Simulation summary

crystal & symmetry & case & measured & functional & volume [Å³ per atom] \\
\hline
alpha-Li2O & - & +1.2% biaxial strain in the (001) plane & unstrained Li2O (Fm-3m): volume 8.26 Å³/atom (diffraction) & r2SCAN+D3(BJ) & 8.2 \\
CaCdPb & P-62m & - & - & PBEsol & 26.7 \\
greenockite (CdS) & - & - & volume 25.12 Å³/atom (diffraction) & r²SCAN & 25.3 \\
Ge5C3 & Amm2 & at 15 GPa & - & PBE & 13.3 \\
6H-CSi & P63mc, #186 & - & volume 10.36 Å³/atom (6-layer polytype, diffraction) & rVV10 & 10.6 \\
ClFNa2 & R-3m, #166 & - & - & PBE & 18.1 \\
half-Heusler NiSnZr & - & -1% biaxial strain in the (001) plane & unstrained NiSnZr (F-43m): volume 18.91 Å³/atom (diffraction) & PET-MAD-S 1.6 (machine-learned potential) & 18.8 \\
ordered In0.5Ga0.25Al0.25P & R3m, #160 & - & - & MACE-MPA-0 (machine-learned potential) & 23.7 \\
BaIn2Al2 & Imm2 & +1.2% biaxial strain in the (001) plane & - & PET-OMat-S (machine-learned potential) & 27.6 \\
CoCuO8W2 & C2/c, #15 & - & - & PBE+U & 11.4 \\
cubic perovskite KO3Ta & - & -1.5% uniaxial strain along [110] & unstrained KO3Ta (Pm-3m): volume 12.69 Å³/atom (298 K, diffraction) & MACE-MPA-0+D3(BJ) (machine-learned potential) & 12.8 \\
Al3Pd5 & Pbam, #55 & -1.5% biaxial strain in the (010) plane & - & MEAM (force field) & 13.3 \\